{"compound": "Zn2STe", "space_group": "P3m1", "system": "-2% biaxial strain in the (0001) plane", "method": "Stillinger-Weber (force field)", "volume [Å³ per atom]": 23.8}
{"compound": "InGaN2", "space_group": "No. 156", "system": "-1% biaxial strain in the (0001) plane", "method": "PET-MAD-S 1.6+D3(BJ) (machine-learned potential)", "volume [Å³ per atom]": 13.1}
{"compound": "cadmium oxide", "space_group": "No. 225", "system": "-1.5% biaxial strain in the (111) plane", "method": "PBEsol", "volume [Å³ per atom]": 12.7, "experiment": "unstrained CdO (Fm-3m): volume = 12.94 Å³/atom (diffraction)"}
{"compound": "L12 scandium trialuminide", "system": "+0.8% biaxial strain in the (111) plane", "method": "PBEsol", "volume [Å³ per atom]": 17.1}
{"compound": "TiVCN", "space_group": "No. 156", "method": "WC", "volume [Å³ per atom]": 9.4}
{"compound": "RbLuS2", "space_group": "No. 166", "method": "PET-OMAD-S (machine-learned potential)", "volume [Å³ per atom]": 25.4, "experiment": "volume = 26.25 Å³/atom (293 K, diffraction)"}
{"compound": "indium nitride", "system": "+3.6% biaxial strain in the (0001) plane", "method": "PBEsol", "volume [Å³ per atom]": 16.0, "experiment": "unstrained InN (P63mc): volume = 15.39 Å³/atom (diffraction)"}
{"compound": "indium monotelluride-II", "system": "at 6 GPa", "method": "PBEsol", "volume [Å³ per atom]": 26.5, "experiment": "InTe (Fm-3m) at ambient pressure: volume = 29.22 Å³/atom (diffraction)"}